Calculated properties

trigonal BeS (space group P-3m1, #164) by HSE06+D3(BJ) → calculated smallest direct gap 5.782 eV
cubic Li$_{6}$PO$_{5}$I (space group F-43m, #216) by DFT (r2SCAN) → calculated smallest direct gap 6.122 eV
Ga2AlAs3 (space group Pmm2) by PBE0 → calculated smallest direct gap 2.340 eV
orthorhombic MgCd$_{2}$ZnTe$_{4}$ (space group Amm2, #38) by hybrid DFT (HSE06) → calculated smallest direct gap 1.901 eV
hexagonal KCdP (space group P6$_{3}$/mmc, #194) by r²SCAN50 → calculated smallest direct gap 3.276 eV
monoclinic Mg$_{2}$Zn$_{2}$SeTe$_{3}$ (space group Cm, #8), on the lattice of Mg2Zn2STe3 by DFT (LDA) → calculated smallest direct gap 1.207 eV
tetragonal Ba$_{2}$AlTaO$_{6}$ (space group P4/mmm, #123) by hybrid DFT (HSE06) → calculated smallest direct gap 2.725 eV
monoclinic IrSiTe (space group P2$_{1}$/c, #14) by hybrid DFT (HSE06) → calculated smallest direct gap 1.811 eV
rhombohedral BeZn$_{4}$SSe$_{4}$ (space group R3m, #160) by DD-r²SCANH → calculated smallest direct gap 3.255 eV
PbZrO3 (space group R-3c), on the lattice of BaZrO3 by TM → calculated smallest direct gap 2.703 eV
orthorhombic B$_{2}$S$_{3}$ (space group Cmc2$_{1}$, #36), -0.5% uniaxial strain along [100] by DFT (LDA) → calculated smallest direct gap 1.684 eV
tetragonal MgZn$_{3}$O$_{4}$ (space group I-42m, #121), +0.5% uniaxial strain along [100] by v2-sregTM → calculated smallest direct gap 1.367 eV; vs observed: Mg0.25Zn0.75O (alloy, wurtzite, P63mc): band gap 3.8 eV (film, 300 K, optical absorption)
monoclinic Pb$_{4}$Ge$_{2}$S$_{3}$Se$_{3}$ (space group C2/m, #12) by HSE12s+SOC → calculated smallest direct gap 0.356 eV
BN (space group F-43m), +4.5% shear strain between [110] and [001] by revM11 → calculated smallest direct gap 15.16 eV; vs observed: BN (hexagonal (layered), P63/mmc): smallest direct gap 6.42 eV (film, 300 K, photocurrent excitation spectroscopy)
trigonal CsCdTlCl$_{6}$ (space group P312, #149), -1.5% biaxial strain in the (0001) plane by HLE17 → calculated smallest direct gap 2.891 eV
8H-SiC (space group P63mc), at 6 GPa by TASK → calculated smallest direct gap 3.593 eV; vs observed: SiC (3C, F-43m) at ambient pressure: smallest direct gap 6.0 eV (298 K)
ZnIn2SnN4 (space group I-42m) by PBE0 → calculated smallest direct gap 1.531 eV
MgZnO2 (space group R3m), +2.4% biaxial strain in the (10-10) plane by hybrid DFT (HSE06) → calculated smallest direct gap 3.080 eV; vs observed: MgZnO2 (alloy, P63mc): band gap 4.5 eV (film)
BaCa3Se4 (space group P4/mmm), at 8 GPa by SG4 → calculated smallest direct gap 1.325 eV
AlTeSe (space group P1), on the lattice of ScTeSe by hybrid DFT (HSE06) → calculated smallest direct gap 1.546 eV
NiAs-type BaO by hybrid DFT (HSE06) → calculated smallest direct gap 3.870 eV; vs observed: BaO (NaCl type, Fm-3m): smallest direct gap 3.98 eV (single crystal, 2 K, direct gap at X point)
triclinic NaS (space group P-1, #2), on the lattice of NaSe by evGW@r²SCAN → calculated smallest direct gap 4.742 eV
β-TeO$_{3}$ by hybrid DFT (HSE06) → calculated smallest direct gap 3.015 eV
Si2N2O (space group Cmc21) by DD-r²SCANH → calculated smallest direct gap 8.154 eV
SeOF2 (space group Pca21) by GW (G0W0@r²SCAN) → calculated smallest direct gap 7.021 eV
orthorhombic InGa$_{2}$Sb$_{3}$ (space group C222, #21) by hybrid DFT (HSE06) → calculated smallest direct gap 0.420 eV, hole mass (harmonic mean over directions) 0.063 m_e
tetragonal ScCuO$_{2}$ (space group P-42$_{1}$m, #113) by GW (G0W0@r²SCAN) → calculated smallest direct gap 1.772 eV; vs observed: ScCuO2 (3-layer polytype, R-3m): optical gap 3.88 eV (powder, UV-vis absorption spectra)
rhombohedral Ga$_{4}$AlP$_{2}$As$_{3}$ (space group R3m, #160), +3% biaxial strain in the (0001) plane by hybrid DFT (HSE06) → calculated smallest direct gap 1.383 eV, energy relative to the unstrained cell 21.28 meV/atom, mean in-plane stress, positive in tension 4.927 GPa
orthorhombic HgO, +2% biaxial strain in the (001) plane by PBEsol+D3(BJ) (remark: doubtful: it relaxed to a cell whose proportions differ from the given one's by over 8%) → calculated smallest direct gap 0.680 eV
ZrPt3S3Se5 (space group Pm) by r²SCANh → calculated smallest direct gap 1.120 eV
orthorhombic KScZr$_{2}$O$_{6}$ (space group Imm2, #44) by hybrid DFT (HSE06) → calculated smallest direct gap 5.420 eV, hole mass (harmonic mean over directions) 1.202 m_e
CaZn2PCl3 (space group Pm), on the lattice of CaZn2PBr3 by hybrid DFT (HSE06) → calculated smallest direct gap 3.067 eV